Task: estimate the HSE result for orthorhombic Au5Ta (space group No. 65).
Answer: computed electronic band gap 0.00 eV

Task: estimate the MS2 result for rhombohedral TiSrN2 (space group No. 166) (on the lattice of SrHfN2).
Answer: computed electronic band gap 0.21 eV
In experiments on unstrained TiSrN2 (P4/nmm), the band gap is 1.63 eV (polycrystal, optical absorption edge).

Q: What does vdW-DF-cx give for tetragonal NiZrTi2 (space group No. 123) (on the lattice of Ti2NbNi)?
A: The computed electronic band gap is 0.00 eV.

Task: estimate the HISS result for rhombohedral Al7P5Sb2 (space group No. 160).
Answer: computed electronic band gap 0.97 eV

Q: What does LDA give for trigonal PtSn3S3Se5 (space group No. 156)?
A: The computed electronic band gap is 0.25 eV.

Q: What does HSE give for monoclinic CdZn2BeTe4 (space group No. 6)?
A: The computed electronic band gap is 2.29 eV.

Task: estimate the HSE result for monoclinic Mg3PbTeSSe2 (space group No. 8).
Answer: computed electronic band gap 2.50 eV

Task: estimate the HSE result for orthorhombic Hf2Ti2CN3 (space group No. 44) (on the lattice of Ti2Nb2CN3).
Answer: computed electronic band gap 0.00 eV

Task: estimate the HSE result for ZnCN2 (space group R-3m).
Answer: computed electronic band gap 3.41 eV
When ZnCN2 (I-42d) is measured, the band gap is 4.32 eV (indirect gap).

Q: What does HSE give for hexagonal LuCsO2 (space group No. 194)?
A: The computed electronic band gap is 4.00 eV.

Task: estimate the TASK result for monoclinic bismuth tetratitanate (space group No. 12) (+2% biaxial strain in the (001) plane).
Answer: computed electronic band gap 3.00 eV
In experiments on unstrained Bi2Ti4O11 (monoclinic, C2/c), the optical gap is 3.24 eV (powder, UV-Vis diffuse reflectance).

Task: estimate the rMS-RPBEl result for tetragonal ZnMgO2 (space group No. 129).
Answer: computed electronic band gap 2.01 eV
In the lab, Mg0.5Zn0.5O (alloy) shows a band gap of 4.5 eV (film).

Q: What does HSE give for rhombohedral lead hafnate (space group No. 160)?
A: The computed electronic band gap is 4.16 eV.
In the lab, PbHfO3 (perovskite, Pbam) shows a band gap of 3.4 eV (optical measurement).

Q: What does HSE give for orthorhombic Fe4Ra2AsP3 (space group No. 38)?
A: The computed electronic band gap is 0.00 eV.

Task: estimate the HSE result for Mn2CdZnO4 (space group I-42m) (remark: not the ground state; doubtful).
Answer: computed electronic band gap 0.43 eV

Task: estimate the r2SCAN+SOC result for monoclinic ZnAg2SiO4 (space group No. 7) (+1.5% biaxial strain in the (001) plane).
Answer: computed electronic band gap 0.98 eV